When SrIr2Si2 in I4/mmm is calculated with DFT (r2SCAN), the mean atomic volume is 17.9 Å3/atom. When C1 Cl1 Ge1 O2 in C2/m, No. 12 is calculated with DFT (PBEsol), the mean atomic volume is 17.2 Å3/atom. When Ga3 Pd1 Sc2 in P3m1, No. 156 is calculated with OFR2, the E_form is -0.73 eV per atom. We ran PBEsol+DMFT on N1 O1 V1 in P2_1/c, No. 14 and found that its maximum long-time d-shell magnetic moment in the paramagnetic phase is 0.000 μ_B and its largest equal-time local magnetic moment of any d shell is 1.511 μ_B. When Ba1 Ge1 Zn1 in P-6m2, No. 187 is calculated with hybrid DFT (HSE06), the computed VBM–CBM gap is 0.00 eV. When Cd3 Cl3 P1 in Pm, No. 6 is calculated with hybrid DFT (HSE06), the bulk modulus B0 is 20 GPa. We ran DFT (PBEsol) on EuGe2-type BaSi2 (at 0.5 GPa) (remark: without LO-TO splitting) and found that its highest Γ-point phonon frequency is 422 cm^-1. When BaSi2 (orthorhombic, Pnma) is measured, the highest zone-centre phonon is 486 cm⁻¹ (film, Raman microscopy). When As2 Ga5 In3 N6 in P3m1, No. 156 is calculated with DFT (PBEsol) (remark: without LO-TO splitting), the highest Γ-point phonon frequency is 735 cm^-1. We ran hybrid DFT (HSE06) on rhombohedral Sb (-1.5% biaxial strain in the (10-10) plane) and found that its computed VBM–CBM gap is 0.00 eV. In the lab, unstrained Sb (amorphous) shows a band gap of 0.1 eV. When Al4 In1 N1 P4 in R3m, No. 160 is calculated with PET-MAD-S 1.6+D3(BJ) (machine-learned potential), the bulk modulus B0 is 91 GPa. When Be1 Hg1 Te3 Zn1 in P3m1, No. 156 is calculated with hybrid DFT (HSE06), the mean atomic volume is 28.8 Å3/atom. When Mg1 Te2 Zn1 in R3m, No. 160 is calculated with hybrid DFT (HSE06), the computed VBM–CBM gap is 2.26 eV. We ran hybrid DFT (HSE06) on Ba1 Bi2 Mn2 in I4/mmm, No. 139 (at 1.5 GPa) and found that its mean atomic volume is 29.6 Å3/atom. We ran hybrid DFT (HSE06) on Mn1 O3 Sr2 in Immm, No. 71 and found that its mean atomic volume is 14.8 Å3/atom. We ran DFT (r2SCAN) on Co1 Ni4 Pd1 in Cmmm, No. 65 (+0.75% biaxial strain in the (001) plane) and found that its longest Co–X distance (X = first-shell neighbor) is 2.575 angstrom and its lattice strain Δd/d0 of the (001) planes is -0.013 %. When N4 Nb2 Ti1 Zr1 in P3m1, No. 156 is calculated with DFT (PBEsol), the elastic stiffness constant C33 is 603.4 GPa, the elastic stiffness constant C44 is 123.0 GPa, the Voigt-Reuss-Hill Poisson ratio ν_VRH is 0.276, the longitudinal sound velocity vl (polycrystalline) is 8.303 km s⁻¹, the aggregate shear-wave velocity VS is 4.621 km s⁻¹ and the elastic-constant Debye temperature TD is 700.1 K. When KAgSe in P4/nmm (+5.4% shear strain between [001] and [110]) is calculated with DFT (PBEsol) (remark: without LO-TO splitting), the highest Γ-point phonon frequency is 152 cm^-1. When tetragonal SrC2 (+2.4% biaxial strain in the (110) plane, other dimensions held) is calculated with hybrid DFT (HSE06), the computed VBM–CBM gap is 3.09 eV. When Ga1 Sn1 Ti2 in I-4m2, No. 119 is calculated with DFT (r2SCAN) (remark: without LO-TO splitting), the highest Γ-point phonon frequency is 297 cm^-1. When As1 B1 Ga1 Sb1 in I2_12_12_1, No. 24 is calculated with revTPSS (remark: doubtful: it includes the strain energy of another functional's geometry), the E_form is 0.11 eV per atom. We ran Stillinger-Weber (force field) on Cd1 Hg1 Se6 Zn4 in P3m1, No. 156 (remark: without LO-TO splitting) and found that its highest Γ-point phonon frequency is 328 cm^-1. We ran hybrid DFT (HSE06) on C49 TiSi2 in Cmcm, No. 63 (-1% biaxial strain in the (100) plane) and found that its density of states within about 0.2 eV of the Fermi energy is 0.195 states/eV per atom, its E_strain is 2.636 meV/atom and its half-trace of the in-plane stress tensor (compression negative) is -3.044 GPa. When Cs1 Mg1 Na1 Se2 in I-4m2, No. 119 is calculated with PET-OMAD-S (machine-learned potential), the shear modulus (VRH average) is 11.70 GPa, the modulus of elasticity (Hill average) is 29.40 GPa, the elastic stiffness constant C11 is 45.86 GPa, the elastic stiffness constant C12 is 11.62 GPa, the elastic stiffness constant C13 is 9.21 GPa and the elastic stiffness constant C33 is 32.07 GPa. We ran hybrid DFT (HSE06) on Al2 Cu1 Rh1 in Fm-3m, No. 225 and found that its mean atomic volume is 13.2 Å3/atom.